Simulation summary

compound & symmetry & case & theory & result & measured \\
\hline
Be5Pt & F-43m & -1.2% biaxial strain in the (001) plane & DFT (PBEsol) & elastic strain energy 3.935 meV atom⁻¹; average in-plane stress (tensile positive) -5.734 GPa & - \\
Ag2Br3Cl & Pm & - & r²SCAN+D3(BJ) & softest optical mode frequency at q = 0 (negative if unstable) 30.63 cm-1 & - \\
Cd2Al & Cmmm & on the lattice of Zn2Al & r2SCAN meta-GGA & mean nearest-neighbour (NN) spacing 2.737 Å; average Cd-site bond length (12 nearest neighbors) 2.774 Å & - \\
Pb4S2SeTe & I-4m2 & - & DFT (PBEsol) & ΔHf -0.47 eV/atom & - \\
Na4Be4AsP3 & I4mm & - & AM05 & mean clamped-ion dielectric constant 7.710; direction-averaged n(0) 2.777 & - \\
In4GaP3Sb2 & R3m & - & r2SCAN meta-GGA & V/N 28.3 Å³ per atom & - \\
Hf3Sn & P6_3/mmc & - & PBEsol+SOC & density of electronic states g(E) within roughly 0.2 eV on either side of the Fermi level 0.780 states/eV per atom & - \\
Mg7Sb & P-6m2 & - & MACE-MPA-0 (machine-learned potential) & V/N 23.1 Å³ per atom & - \\
Ti2GaC & R-3m & - & r2SCAN meta-GGA & ρ(300 K) 15.5 μΩ cm & - \\
Na4PdPtSe4 & Cm & - & r2SCAN meta-GGA & mean Pt–neighbor distance (4 nearest neighbors) 2.481 Å; mean Pd–neighbor distance (4 nearest neighbors) 2.487 Å & - \\
Ca2SnTe3 & Immm & +2% uniaxial strain parallel to [010] & r2SCAN meta-GGA & softest optical mode frequency at q = 0 (negative if unstable) -44.53 cm-1; mean clamped-ion dielectric constant 10.34; direction-averaged n(0) 3.216 & - \\
CaMg2Cd2 & I4/mmm & - & r2SCAN meta-GGA & V/N 25.6 Å³ per atom & - \\
CsNa2P & R-3m & with the lattice vectors of CsNa2As & r2SCAN meta-GGA & computed band-gap energy 0.60 eV & - \\
Au2NiGa & P4/mmm & - & r2SCAN meta-GGA & density of electronic states g(E) within roughly 0.2 eV on either side of the Fermi level 0.454 states/eV per atom; mean magnitude of the group velocity on the Fermi surface 5.312 10⁵ m/s; modulus of rigidity (Hill average) 32.12 GPa; VRH Young's modulus 90.28 GPa; single-crystal elastic constant C11 215.0 GPa; single-crystal elastic constant C12 111.0 GPa & - \\
Tl2Ga2S3Se & Cm & - & r2SCAN meta-GGA & average electron effective mass 0.68 mₑ & - \\
SrMgGa3 & I-4m2 & on the lattice of SrMgAl3 & HSE12 & computed band-gap energy 0.00 eV & - \\
TaWAl & Fmm2 & - & vdW-DF & computed band-gap energy 0.00 eV & - \\
Na2Li2SnO4 & C2/m & - & CAM-B3LYP & computed Eg (direct) 6.874 eV & - \\
LaHg3Al & I4mm & - & rMS-RPBEl & density of electronic states g(E) within roughly 0.2 eV on either side of the Fermi level 0.406 states/eV per atom & - \\
dicobalt silicide (Co2Si) & Fm-3m & with the lattice vectors of Ir2Si & PBEsol+SOC & total magnetic moment per atom 0.41 μB per atom & - \\
hexagonal trisodium antimonide & P6_3/mmc & - & r2SCAN meta-GGA & V/N 29.0 Å³ per atom & volume 29.48 Å³/atom (diffraction) \\
Ta2VNi & P4/mmm & - & HSE06 hybrid DFT & compression modulus 215 GPa & - \\
SrZn2P2 & P-3m1 & external pressure of 6 GPa & DFT (PBEsol) & dilatation ΔV/V -6.958 % & - \\
Na8Se3O & Pm-3m & - & DFT (PBEsol) & mean clamped-ion dielectric constant 3.987; direction-averaged n(0) 1.997; optical birefringence (extraordinary minus ordinary) 0.000 & - \\